DFT results

## LaAsTe in Pnma
r2SCAN meta-GGA results
volume per atom: 29 Å³/atom
experimental value: volume = 28.05 Å³/atom (153 K, diffraction)

## FeGe3O8 in Cmmm
r²SCAN+U results
maximum atomic magnetic moment μ_max: 3.57 μ_B
spontaneous magnetization: 0.41 T

## ReNCl4 in I4
r²SCAN+U+rVV10 results
formation energy per atom: -0.6 eV/atom

## Zr2N2Te in I4/mmm, compare: structure
RPBE results
RPBE equilibrium volume: 18.04 Å³/atom
energy of formation E_f at the RPBE level: -1.216 eV/atom

## Mn2Li3CAs2 in C2/m
r2SCAN meta-GGA results
maximum atomic magnetic moment μ_max: 4.01 μ_B
spontaneous magnetization: 0.00 T
energy of the lowest non-ferromagnetic order relative to the ferromagnetic state: -445 meV per magnetic atom

## Na3Fe4As2P2 in I4/mmm
r2SCAN meta-GGA results
maximum atomic magnetic moment μ_max: 2.75 μ_B
spontaneous magnetization: 0.00 T
absolute DOS spin polarization at E_F: 0.0 %
energy of the lowest non-ferromagnetic order relative to the ferromagnetic state: -205.9 meV per magnetic atom

## Na2ZnCo2O5 in Cm
r2SCAN meta-GGA results
volume per atom: 9 Å³/atom

## Ni2In-type CoMnSi in P63/mmc
r2SCAN meta-GGA results
volume per atom: 12 Å³/atom
experimental value: CoMnSi (Pnma): volume = 12.27 Å³/atom (diffraction)